Benchmark for K5Li2EuF10 (Pnma)

### Volume
| source | value | notes |
|---|---|---|
| r2SCAN | 14.92 Å³/atom | calculated |
| measured | 15.18 Å³/atom | 295 K, diffraction |